## InAl4N2P3 (R3m), As substituting for P (site 2 of 3), 8.33% As
HSE06 hybrid DFT results
computed max. energy gap near EF: 0.393 eV
computed energy separation between the highest filled and lowest empty states: 0.393 eV

## LiNbO2 (R3m), Ta substituting for Nb, 1 in 13
r2SCAN meta-GGA results
computed max. energy gap near EF: 1.890 eV
computed energy separation between the highest filled and lowest empty states: 1.890 eV

## CdSb6S8I4 (P-1)
HSE06 hybrid DFT results
computed max. energy gap near EF: 2.084 eV
computed energy separation between the highest filled and lowest empty states: 2.084 eV

## CdZn4SeTe4 (Cm), Ag atom occupying a Cd lattice site (Ag_{Cd}), 1/5 substitution
HSE06 hybrid DFT results
computed max. energy gap near EF: 1.916 eV
computed energy separation between the highest filled and lowest empty states: 0.000 eV

## NaGaO2 (I-42d), Li substituting for Na, 1 in 8
HSE06 hybrid DFT results
computed max. energy gap near EF: 4.548 eV
computed energy separation between the highest filled and lowest empty states: 4.548 eV

## β-MgMoO4, Bi atom occupying a Mo lattice site (Bi_{Mo}) (site 1 of 2), 1/4 substitution
HSE06 hybrid DFT results
computed max. energy gap near EF: 2.139 eV
computed energy separation between the highest filled and lowest empty states: 1.099 eV
total spin moment ms of the cell: 1 μB
largest on-site spin moment: 0.465 μB
measured: undoped MgMoO4 (C2/m): band gap 4.97 eV (single crystal, optical absorption edge)

## SrPb3Te4 (Cmmm)
r2SCANh results
computed max. energy gap near EF: 1.666 eV
computed energy separation between the highest filled and lowest empty states: 1.666 eV

## Tl2SnTe5 (Fmmm), Sb substituting for Te (4-fold site), 1 in 20
HISS results
remark: doubtful: the k-mesh, or the interpolation on it, may be too coarse
computed max. energy gap near EF: 0.313 eV
computed energy separation between the highest filled and lowest empty states: 0.313 eV
measured: undoped Tl2SnTe5 (phase not stated): band gap 0.25 eV (Seebeck curve shape)

## Cd2B2O5 (P-1)
r2SCAN meta-GGA results
computed max. energy gap near EF: 3.168 eV
computed energy separation between the highest filled and lowest empty states: 3.168 eV

## layered hexagonal MgMoN2, Mn atom occupying a Mg lattice site (Mn_{Mg}), dopant: Mn, 5.56%
DFT (PBEsol) results
computed max. energy gap near EF: 0.719 eV
computed energy separation between the highest filled and lowest empty states: 0.719 eV

## Ga3Al2BAs6 (C2)
HSE06 hybrid DFT results
computed max. energy gap near EF: 1.898 eV
computed energy separation between the highest filled and lowest empty states: 1.898 eV

## Hf3ZrS6Se2 (Pm)
HSE06+D3(BJ) results
computed max. energy gap near EF: 1.487 eV
computed energy separation between the highest filled and lowest empty states: 1.487 eV